[PBE] Ru3PtRh2 in P3m1, -1% biaxial strain in the (0001) plane: DOS(EF) = 1.145 states/eV per atom
[PBE] TaBiCa₂O₆ in P4/mmm: heat of formation = -2.13 eV per atom
[LDA] AlTaHfC in P3̄m1, +2.4% [0001] uniaxial strain: theoretical bandgap energy = 0.00 eV
[PBE] monoclinic cesium hydrogen sulfate: d_min(O–first shell) = 1.030 Å, distance from O to its farthest first-shell neighbor = 1.550 Å
[PBEsol] Li₄NCl in R3̄m, (0001) in-plane biaxial strain of -2% (remark: doubtful): hole eff. mass (directional harmonic avg.) = 0.991 m_0
[LAK] GaInSe₂, ultrathin sheet, using the InGaS₂ cell parameters (remark: doubtful): EA = 3.33 eV
[PBE+D3(BJ)] In₄Te₂SeS in P3m1, (0001) in-plane biaxial strain of -0.75% (remark: doubtful): hole eff. mass (directional harmonic avg.) = 0.119 m_0
[PBEsol] Ca₃BPO₃ in P6₃/mmc: min. optical phonon freq. at Γ (imag. as negative) = 80.91 cm-1
[PBEsol] Zn₅Cd₂MgSe₈ in P3m1: theoretical direct band gap = 0.748 eV
[PBE] Li2GeO3 in Cmc21, +0.5% biaxial strain in the (010) plane: mean atomic volume = 11.1 Å³/atom; vs experiment: unstrained Li2GeO3 (Cmc21): volume 10.66 Å³/atom (diffraction)
[LDA] NaTlI₂ in P4/mmm: heat of formation = -1.24 eV per atom
[PET-OMat-S (machine-learned potential)] SbTaP₂Cl₂ in P6̄m2 (remark: doubtful: it includes the strain energy of another functional's geometry): heat of formation = -0.38 eV per atom